At the r²SCAN+rVV10 level, hexagonal Al0.67Sc0.33N (layered, basal planes fixed flat) with site occupancies of 8.33% Ca (cation) and 8.33% O (anion) (stress-free, one quasi-random Al28Sc16Ca4N44O4 cell) (remark: not checked against measurements) shows an a of 3.473 Å and a c of 4.369 Å.

At the r²SCAN+rVV10 level, cation-codoped polar orthorhombic ZrO2 containing Y (6.25% of cation sites) and Ta (6.25% of cation sites) ((001) film at 0% biaxial strain, one quasi-random Zr28Y2Ta2O64 cell) (remark: not checked against measurements) shows an a of 5.274 Å, a unit-cell parameter b of 5.069 Å and a c of 5.091 Å.

At the r²SCAN+rVV10 level, anatase TiO2 with 1 S for O in 8 formula units (stress-free, space group P1, the ideal anatase cell's axes a ≤ b) (remark: not checked against measurements; functionals give different space groups) shows a lattice constant a of 3.778 Å, a b lattice parameter of 3.849 Å, a lattice constant c of 9.660 Å, a volume per formula unit of 35.12 Å³ and a largest departure of a unit-cell angle from 90° of 1.0 degrees.

At the DFT (PBEsol) level, wurtzite GaN with La on 16.7% of the cation sites ((0001) film at -2% biaxial strain, one quasi-random Ga40La8N48 cell) (remark: not checked against measurements) shows an a of 3.250 Å and a c of 5.410 Å.

According to r²SCAN+rVV10, layered hexagonal phase of Al0.75Sc0.25N with a gallium cation fraction of 33.3%, constrained to stay flat (stress-free, one quasi-random Al20Ga16Sc12N48 cell) has an a of 3.404 Å and a c of 4.386 Å.

At the DFT-LDA level, perovskite CaTiO3 with 2 Sc for Ti and 1 O vacancy in 8 formula units (lowest arrangement found, stress-free, space group P1, pseudocubic axes a ≤ b ≤ c) (remark: not checked against measurements) shows a lattice constant a of 3.779 Å, a b lattice parameter of 3.790 Å, a lattice constant c of 3.862 Å, a volume per formula unit of 55.32 Å³, a mean bridging-anion bond angle between neighbouring octahedra of 150.6 degrees and a largest departure of a unit-cell angle from 90° of 0.4 degrees.

At the DFT (PBEsol) level, Gd,Ce-codoped polar orthorhombic (Pca2_1) HfO2 with Gd on 6.25% and Ce on 3.12% of the cation sites and compensating vacancies on 1.56% of the O sites (stress-free, one quasi-random Hf29Gd2CeO63 cell) (remark: not checked against measurements) shows an a of 5.252 Å, a unit-cell parameter b of 5.050 Å and a c of 5.087 Å.

At the RPBE level, 6R-calcium disilicide (R-3m) shows a lattice constant a of 3.9052 Å and a lattice constant c of 30.7947 Å. As measured, it has a = 3.855, c = 30.6 Å (C12).

According to DFT-LDA, polar orthorhombic (Pca21) Hf0.5Zr0.5O2 with La on 18.8% of the cation sites and compensating vacancies on 4.69% of the O sites (stress-free, one quasi-random Hf13Zr13La6O61 cell) (remark: not checked against measurements; the polar phase is strongly distorted) has an a of 5.235 Å, a unit-cell parameter b of 5.093 Å and a c of 5.150 Å.

According to DFT (PBEsol), a (001) SrO/BaO superlattice in the rock-salt structure (2 and 2 cation planes in turn, stress-free, space group P4/nmm, pseudocubic axes a ≤ b) (remark: not checked against measurements) has a lattice constant a of 5.319 Å, a b lattice parameter of 5.319 Å, a lattice constant c of 5.335 Å and a volume per formula unit of 37.74 Å³.

According to r2SCAN meta-GGA, wurtzite AlN with Zn on 8.33% of the cation sites and Hf on 8.33% of the cation sites ((0001) film at +2% biaxial strain, one quasi-random Al40Zn4Hf4N48 cell) (remark: not checked against measurements) has an a of 3.229 Å and a c of 4.941 Å.

At the r²SCAN+rVV10 level, Lu-doped zinc-blende Al0.83Sc0.17N (16.7% of cations replaced) (stress-free, one quasi-random Al32Sc8Lu8N48 cell) (remark: not checked against measurements) shows an a of 4.569 Å.

According to DFT-LDA, NaCl-type MgO with 1 Be substituted for Mg per 16 formula units ((001) film clamped to the lattice of NbN, space group Cm, pseudocubic axes a ≤ b) (remark: not checked against measurements) has a lattice constant a of 4.358 Å, a b lattice parameter of 4.358 Å, a lattice constant c of 4.031 Å, a volume per formula unit of 19.14 Å³ and a largest departure of a unit-cell angle from 90° of 0.2 degrees.

According to HSE06 hybrid DFT, wurtzite-structure Al0.67Sc0.33N with 2.08% of its cation sites occupied by Gd (stress-free, one quasi-random Al31Sc16GdN48 cell) (remark: not checked against measurements) has an a of 3.279 Å and a c of 5.005 Å.

At the DFT-LDA level, NaCl-type BaO (stress-free, space group Fm-3m, pseudocubic axes a ≤ b ≤ c) (remark: this method missed its lab check) shows a lattice constant a of 5.439 Å, a b lattice parameter of 5.439 Å, a lattice constant c of 5.439 Å and a volume per formula unit of 40.23 Å³.

According to r2SCAN meta-GGA, orthorhombic Pd3Te2 (Cmcm) (axes a < c < b) has a lattice constant a of 3.896 Å, a b-axis lattice constant of 12.812 Å and a lattice constant c of 7.949 Å.

At the DFT (PBEsol) level, a rutile TiO2 supercell (8 formula units) with 2 In and 2 Sb substituting for Ti atoms (lowest arrangement found, stress-free, space group Cm, the ideal rutile cell's axes a ≤ b) (remark: not checked against measurements) shows a lattice constant a of 4.690 Å, a b lattice parameter of 4.690 Å, a lattice constant c of 3.088 Å, a volume per formula unit of 33.97 Å³ and a largest departure of a unit-cell angle from 90° of 0.6 degrees.

At the r2SCAN meta-GGA level, (Zn, Zr)-codoped AlN in the rocksalt structure (25% and 25% of cation sites, respectively) (stress-free, one quasi-random Al24Zn12Zr12N48 cell) (remark: not checked against measurements) shows an a of 4.302 Å.

According to r²SCAN+rVV10, Gd-doped zinc-blende Al0.75Sc0.25N (12.5% of cations replaced) (stress-free, one quasi-random Al30Sc12Gd6N48 cell) (remark: not checked against measurements) has an a of 4.602 Å.

According to DFT (PBEsol), h-BN-like bulk GaN (layers kept flat) with 41.7 cat.% Sc filling consecutive basal planes one at a time (stress-free, Ga28Sc20N48 cell) has an a of 3.527 Å and a c of 4.406 Å.

According to DFT-LDA, perovskite SrTiO3:Bi,Na (1 Bi_Sr + 1 Na_Sr per 4 f.u.) (lowest arrangement found, stress-free, space group Pm, pseudocubic axes a ≤ b ≤ c) (remark: not checked against measurements) has a lattice constant a of 3.833 Å, a b lattice parameter of 3.844 Å, a lattice constant c of 3.869 Å, a volume per formula unit of 57.01 Å³, a mean bridging-anion bond angle between neighbouring octahedra of 162.3 degrees and a largest departure of a unit-cell angle from 90° of 0.4 degrees.

According to r²SCAN+rVV10, the 180° domain wall on (11-20) in wurtzite Al0.667Yb0.333N (the armchair inversion boundary, one random arrangement of 240 sites) has an a-axis lattice parameter (single domain) of 3.330 Å and a c-axis lattice parameter (single domain) of 5.092 Å.

According to DFT-LDA, wurtzite AlN co-doped with Mg (16.7% of cation sites) and Ti (16.7% of cation sites) ((0001) film at -3% biaxial strain, one quasi-random Al32Mg8Ti8N48 cell) (remark: not checked against measurements) has an a of 3.073 Å and a c of 5.096 Å.

At the DFT (PBEsol) level, polar orthorhombic Hf0.5Zr0.5O2 (S.G. 29, Pca21), 1.56% O site vacancies, uncompensated (stress-free, one quasi-random Hf16Zr16O63 cell) (remark: not checked against measurements) shows an a of 5.241 Å, a unit-cell parameter b of 5.034 Å and a c of 5.047 Å.

At the r2SCAN meta-GGA level, wurtzite AlN with Mg on 4.17% of the cation sites and Ti on 4.17% of the cation sites (stress-free, one quasi-random Al44Mg2Ti2N48 cell) (remark: not checked against measurements) shows an a of 3.127 Å and a c of 4.988 Å.

At the r²SCAN+rVV10 level, a superlattice built from repeated rutile TiO2/SnO2 (001) bilayers (1 and 1 cation planes in turn, stress-free, space group Cmm2, the ideal rutile cell's axes a ≤ b) (remark: not checked against measurements) shows a lattice constant a of 4.678 Å, a b lattice parameter of 4.678 Å, a lattice constant c of 3.076 Å, a volume per formula unit of 33.66 Å³ and a largest departure of a unit-cell angle from 90° of 0.4 degrees.

According to RPBE, TaPd2 (Immm) has a lattice constant a of 2.9252 Å, a b-axis lattice constant of 3.8842 Å and a lattice constant c of 8.5674 Å. In experiments on TaPd2 (Immm), a = 2.896, b = 3.79, c = 8.397 Å (diffraction, on the paper's own axes).

At the DFT (PBEsol) level, Ruddlesden-Popper Ca3Ti2O7 ((001) film at +2% biaxial strain, space group Cmc21, the ideal Ruddlesden-Popper cell's axes a ≤ b) (remark: not checked against measurements) shows a lattice constant a of 3.903 Å, a b lattice parameter of 3.903 Å, a lattice constant c of 18.915 Å, a volume per formula unit of 144.09 Å³ and a mean bridging-anion bond angle between neighbouring octahedra of 155.8 degrees.

According to DFT (PBEsol), wurtzite AlN co-doped with Mg (8.33% of cation sites) and Zr (8.33% of cation sites) ((0001) film at -2% biaxial strain, one quasi-random Al40Mg4Zr4N48 cell) (remark: not checked against measurements) has an a of 3.119 Å and a c of 5.085 Å.

At the DFT (PBEsol) level, the perovskite polymorph of BaTiO3 ((001) film at +3% biaxial strain, space group Amm2, pseudocubic axes a ≤ b) (remark: not checked against measurements) shows a lattice constant a of 4.110 Å, a b lattice parameter of 4.110 Å, a lattice constant c of 3.885 Å, a volume per formula unit of 65.62 Å³ and a mean bridging-anion bond angle between neighbouring octahedra of 169.8 degrees.

At the DFT (PBEsol) level, Hf0.5Zr0.5O2:Ti (Pca2₁, Ti on 12.5% of cation sites) ((001) film at +2% biaxial strain, one quasi-random Hf14Zr14Ti4O64 cell) (remark: not checked against measurements) shows an a of 5.330 Å, a unit-cell parameter b of 5.092 Å and a c of 4.984 Å.

According to DFT (PBEsol), wurtzite-structure GaN with 33.3% of its cation sites occupied by Sc ((0001) film at -1% biaxial strain, one quasi-random Ga32Sc16N48 cell) (remark: not checked against measurements) has an a of 3.266 Å and a c of 5.247 Å.